Formula, Space group, System, Theory, Remark, Result, experimental value
θ-Al2Cu, I4/mcm, -2.4% biaxial strain in the (100) plane, r2SCAN+D3(BJ), -, mean density of states in a window of roughly ±0.2 eV centred on E_F 0.307 states/eV per atom; half-trace of the in-plane stress tensor (compression negative) -5.797 GPa, -
rhombohedral bismuth(III) selenide, -, -1.5% [1-100] uniaxial strain, PET-OMat-S+D3(BJ) (machine-learned potential), -, energy relative to the unstrained structure 0.948 meV atom⁻¹; uniaxial normal stress (compression negative) -0.714 GPa, -
Sr5Bi2OTe, "P4/mmm, #123", pressure: 3 GPa, r²SCAN, -, volume strain ε_V -6.455 %, -
AgInMnTe2, "I-4m2, #119", -, LDA, doubtful: it includes the strain energy of another functional's geometry, formation energy from the elements 0.07 eV per atom, -
Pd5AuSb, "P4/mmm, #123", -, SCAN, -, theoretical band-gap energy 0.00 eV, -
Zr2GaB, "R-3m, #166", -, HISS, -, mean density of states in a window of roughly ±0.2 eV centred on E_F 0.336 states/eV per atom; average v_F 6.327 10⁵ m/s, -
Ba2PbMnO6, P-3m1, spins 120° spiral, HSE, -, net spin moment 0.00 μB/atom, -
Sc5Zn4Al, "P4/mmm, #123", -, r²SCAN, -, B_0 82 GPa, -
LaPdSb2, "P4/nmm, #129", lattice fixed to that of UPdSb2, HSE12, -, mean density of states in a window of roughly ±0.4 eV centred on E_F 0.450 states/eV per atom, -
VPSe, "Immm, #71", "+2.25% (001) biaxial strain, out-of-plane dimension fixed", r²SCAN, -, mean distance to the closest neighbouring atom 2.511 angstrom; shortest V nearest-neighbour distance 2.536 angstrom; distance from V to its farthest first-shell neighbor 2.823 angstrom, -
Sn3Ge12C, P3m1, -, r²SCAN, -, mean density of states in a window of roughly ±0.4 eV centred on E_F 0.124 states/eV per atom, -
Ta8Ru, "I4/mmm, #139", ε_biax = +3% in the (100) plane, OFR2, -, mean density of states in a window of roughly ±0.2 eV centred on E_F 0.995 states/eV per atom, -
MnNi3S4, "P-43m, #215", lattice fixed to that of ZnNi3S4, GGA-PBEsol, -, mean density of states in a window of roughly ±0.2 eV centred on E_F 0.572 states/eV per atom, -
Sc2MnAg, P4/mmm, -, SevenNet-0 (machine-learned potential), -, lowest zone-centre optic mode frequency (negative when imaginary) 82.80 cm-1, -
TiIrGe, "P-6m2, #187", -, GGA-PBEsol, -, "longitudinal wave speed c_L in a polycrystal 5.260 km/s; speed of sound (shear waves, polycrystal) 2.684 km/s; Debye characteristic temperature from elastic data 365.2 K", "TiIrGe (Pnma): Debye temperature 399 K (polycrystal, calorimetric, T^3 term of low-temperature specific heat)"
SmAgAuGa2, "P4/nmm, #129", -, SevenNet-0 (machine-learned potential), -, lowest zone-centre optic mode frequency (negative when imaginary) 13.45 cm-1, -